DFT results

compound  space group  system  method  remark  result  observed
Mn$_{2}$VBAs  Cmcm  -  PBE  -  formation energy from the elements -0.19 eV atom⁻¹  -
Li2VInO4  P2/m  -  PBE  -  average In-site bond length (6 nearest neighbors) 2.188 Å  -
V$_{2}$Cu$_{4}$O$_{7}$  C222$_{1}$  -  PBE+U  -  formation energy from the elements -1.48 eV atom⁻¹  -
MoO$_{2}$  -  sheet  RPBE  -  valence band maximum below the vacuum level 6.58 eV  -
InScO3  P3m1  -  SevenNet-0 (machine-learned potential)  without LO-TO splitting  highest phonon wavenumber at q = 0 (without LO–TO splitting) 552 1/cm  -
TeI$_{2}$  P4$_{2}$/mnm  -  LDA  -  formation energy from the elements -0.31 eV atom⁻¹  -
Co$_{4}$V$_{2}$NbB$_{7}$  Cmcm  -  PBE  -  a 3.092 Å; lattice parameter b 18.09 Å; cell length c 8.801 Å  -
MoW$_{2}$ZrN$_{4}$  P3m1  -  PBEsol  -  average volume per atom 10.3 Å3/atom  -
In$_{3}$PdNi$_{2}$  Cmmm  +1% equibiaxial strain in (001)  LDA (VWN)  -  computed band gap 0.00 eV  -
B2Al2Sb3As  R3m  -  PET-OMAD-S (machine-learned potential)  -  average volume per atom 21.9 Å3/atom  -
Ni$_{6}$PtPd  P4/mmm  -  LDA  -  net magnetization 0.57 Bohr magnetons per atom  -
rock-salt PbTe  Fm-3m  -2% uniaxial strain along [001]  revPBE  -  average volume per atom 35.5 Å3/atom  unstrained PbTe (Fm-3m): volume = 33.60 Å³/atom (diffraction)